DFT results

Compound; Symmetry; System; Functional; Remark; Result; measured
(111) surface of diamond strained by +1% and fully terminated with equal numbers of chlorine, fluorine and hydrogen atoms; -; -; DFT-PBEsol; -; grafting energy 0.838 eV per site; -
Cd2SCl2; P-3m1; -; r2SCAN+rVV10; -; "ρ 4.78 g cm⁻³; cohesive energy of the solid 2.83 eV per atom"; -
RhVSb; Pnma; -; DFT-r2SCAN; -; ΔH_f -0.4 eV per atom; -
NC–Si(NH)–O–Si–Cl surface dimer under +1% strain; -; -; VASP (PBE, half hole); -; "N 1s CLS -0.85 eV; Si 2p binding energy shift of the right atom 1.61 eV"; -
ReNaN2; R3m; -; DFT-r2SCAN; -; calculated band gap 0.3 eV; -
Pd3Pb; Pm-3m; -; DFT-PBE; -; net magnetization 0.0 Bohr magnetons per atom; -
WSe2, doped with 10^18 cm⁻³ Ta, grown at 600 °C with anion share 0.1; -; -; VASP (PBEsol with hybrid band edges); in holes, at the solubility limit; log10 of the doping limit in cm⁻³ 19.91; -
LaIrSn; P-62m; (10-10) surface; RPBE; -; "E_ads(C) from RPBE 2.34 eV; ΔE_ads(CH3) at the RPBE level 0.47 eV; ΔE(*C) − ΔE(*CH3) (GGA-RPBE) 1.88 eV"; -
Ta; Im-3m; (100) facet; DFT-r2SCAN; -; surface energy σ 2.7 J/m^2; Ta (bcc, Im-3m): mean surface energy = 2.9 J/m² (best value, extrapolated to 0 K)
WTc2Si; Fm-3m; (110) surface; r2SCAN+rVV10; -; surface energy σ 3.1 J/m^2; -
+0.5%-strained InSb; -; -; golden rule with model ε(q) on k·p from HSE with spin-orbit coupling, exact exchange interpolated by composition; -; log10 of the direct eeh Auger coefficient -25.41 cm⁶/s; -
GaLaSr; Cmcm; -; r2SCAN+rVV10; -; ΔH_f -0.4 eV per atom; -
cubic GaN with 20% cubic AlN, doped with 10^16.5 cm⁻³ Mg, grown at 1200 °C with anion share 1 and 10^−2 bar of hydrogen, annealed at 600 °C; -; -; our DFT code (r2SCAN); hydrogen from H2 or its compound with the anion, whichever gives it the lower chemical potential; Fermi energy at 300 K 0.222 eV; -
4H polytype of SiC containing 10^19.6 Al dopant atoms/cm³ after growth at 1950 °C in a 10^−1 bar hydrogen ambient with anion share 0.5; -; -; HSE06 with charged-cell correction; hydrogen from H2 or its compound with the anion, whichever gives it the lower chemical potential; acceptor energy level 0.213 eV; -
In2TeO6; P321; -; HSE06+D3; -; ΔH_f -1.5 eV per atom; -
Pd4CdTb8Ba3O20; P4/n; -; DFT-r2SCAN; 4f moments left out; net magnetization 0.0 Bohr magnetons per atom; -
kieserite-type MgSeO4·H2O; C2/c; pH: 7; a Pourbaix diagram (r2SCAN, with tabulated energies of ions and oxides); -; "ΔG_pbx (pH 7, 1.23 V) 0.09 eV per atom; atomic fraction lost to dissolution or gas evolution at pH 7 and 1.23 V (excluding O and H) 100 %; PBR based on oxygen-containing solid products (pH 7, 1.23 V) 0.0"; -
CsPbZrF7; C2/m; -; DFT-r2SCAN; -; net magnetization 0.0 Bohr magnetons per atom; -
ZrRb2O3; Cmcm; -; DFT-r2SCAN; -; calculated band gap 4.2 eV; -
AlInS3; Cmc2_1; -; r2SCAN+rVV10; -; atomic volume 22 Å3/atom; -
4H-SiC:B ([B] = 10^15.4 cm⁻³, growth temperature 1200 °C, anion share 1); -; -; our DFT code (r2SCAN); an upper limit; base-10 logarithm of the compensating charge per cubic centimeter 12; -
pyrochlore TiPbO3; -; -; r2SCAN+rVV10; -; "ρ 7.55 g cm⁻³; energy above the convex hull of competing phases 213 meV atom⁻¹; cohesive energy of the solid 5.70 eV per atom; total density of states (TDOS) at E_F 0.41 per eV per atom"; TiPbO3 (macedonite, tetragonal perovskite, P4mm): density = 7.82 g/cm³
GaN:Mg ([Mg] = 10^16 cm⁻³, growth temperature 1400 °C, anion share 1); -; -; VASP (PBEsol with hybrid band edges); -; acceptor energy level 0.529 eV; -
BaCrBeP2; I-4m2; -; DFT-r2SCAN; -; atomic volume 20 Å3/atom; -